Mn2Ni4ZnGe (space group C2/m), [001] axis strained uniaxially by +2.4% by PBEsol => DOS within ~0.2 eV of EF 0.542 states/eV per atom, spin polarisation in the vicinity of the Fermi level -9.75 %, max. atomic spin moment ms 3.232 μB, E_strain 2.450 meV atom⁻¹, uniaxial stress (tension positive) 2.763 GPa
cubic LaAlO3, applied [001]–[110] shear of +2.25% by PBE => conduction-band effective mass 0.59 m_0
W4VN5 (space group I4/m), under 3 GPa pressure by r2SCAN => net spin moment 0.2 μB per atom
TaP (space group I41md), -3% uniaxial strain along [100] by PBEsol => lowest zone-center optical phonon frequency (negative if imaginary) 142.5 cm-1
FeNi2TeO6 (space group R3), biaxially strained by +2% in the (0001) plane, cell otherwise fixed by PBE (remark: not the ground state) => mean in-plane stress σ∥ (positive = tensile) 7.248 GPa
ordered W0.5Mo0.5Al5 (space group P312) by EAM (force field) => volume 17 Å3/atom
rutile SnO2 (space group P42/mnm), +1% biaxial strain in the (001) plane by rigid-ion Morse (force field) (remark: without LO-TO splitting) => maximum zone-center phonon frequency (no LO-TO splitting) 835 cm-1 [experimental value: unstrained SnO2 (rutile, P42/mnm): highest zone-centre phonon = 776 cm⁻¹ (B2g Raman)]
SrFeCO2 (space group P4/mmm), [001] axis strained uniaxially by +1.5% by r²SCAN+rVV10 => calculated bandgap energy 0.0 eV
Hf3NbO8 (space group Pmm2) by PBEsol => volume 11 Å3/atom
nantokite (CuCl) by PBE => hole effective mass (harmonic mean over directions) 0.803 m_0, shear modulus (VRH average) 10.34 GPa, modulus of elasticity (Hill average) 29.00 GPa, C11 56.92 GPa, C12 45.19 GPa [experimental value: hole mass = 1.8 m_e (from exciton reduced and total masses, exciton spectroscopy), shear modulus = 8.78 GPa (zincblende, Hill average from single-crystal stiffnesses, ultrasonic pulse), Young's modulus = 24.8 GPa, C11 = 45.4 GPa (single crystal, 300 K), C12 = 36.3 GPa (cubic, single crystal, 298 K)]
WSSe, sheet by HSE06@PBE (remark: doubtful) => VBM depth below vacuum 6.0 eV
LiScAs2O7 (space group C2) by PBE (remark: without LO-TO splitting) => maximum zone-center phonon frequency (no LO-TO splitting) 886 cm-1
Ru3Co3Al2 (space group P-6m2) by vdW-DF2 => net spin moment 0.7 μB per atom
Si2CGe (space group Pm) by PW91 => volume 16 Å3/atom
BaSc2Si2O8 (space group P-3) by SevenNet-l3i5 (machine-learned potential) (remark: without LO-TO splitting) => maximum zone-center phonon frequency (no LO-TO splitting) 998 cm-1
HInO2 (space group Pmn2_1), biaxially strained by -3.6% in the (001) plane, cell otherwise fixed by PBE => static dielectric constant ε0 12
orthorhombic Ni4B3 by PET-MAD-S 1.6 (machine-learned potential) => volume 8 Å3/atom [experimental value: volume = 8.36 Å³/atom (diffraction)]
wurtzite AlSb (space group P63mc) by PBEsol => volume 30 Å3/atom [experimental value: AlSb (F-43m): volume = 28.86 Å³/atom (diffraction)]
HfSnC2 (space group P3m1) by HSE06@PBE => calculated bandgap energy 1.4 eV
LaYPt4Ga4 (space group P4mm) by PBEsol => lattice constant a 4.156 Å, cell parameter along the c axis 10.69 Å, crystal density 11.57 g/cc, average nearest-neighbor distance 2.623 Å, distance from platinum to the closest atom in its first coordination shell 2.415 Å, d_max from Pt to its first coordination shell 2.555 Å
CdRh2O4 (space group Fd-3m) by HSE06 => calculated direct band gap 2.764 eV
ordered Si0.5Ge0.5 (space group C2/m) by PBE => volume 22 Å3/atom
ordered Ge0.25Si0.75 (space group P2/m) by PBEsol => volume 21 Å3/atom
ordered Hf0.5Zr0.5MoN2 (space group Pmm2) by MACE-MPA-0 (machine-learned potential) (remark: doubtful: it relaxed to a cell whose proportions differ from the given one's by over 8%; without LO-TO splitting) => maximum zone-center phonon frequency (no LO-TO splitting) 504 cm-1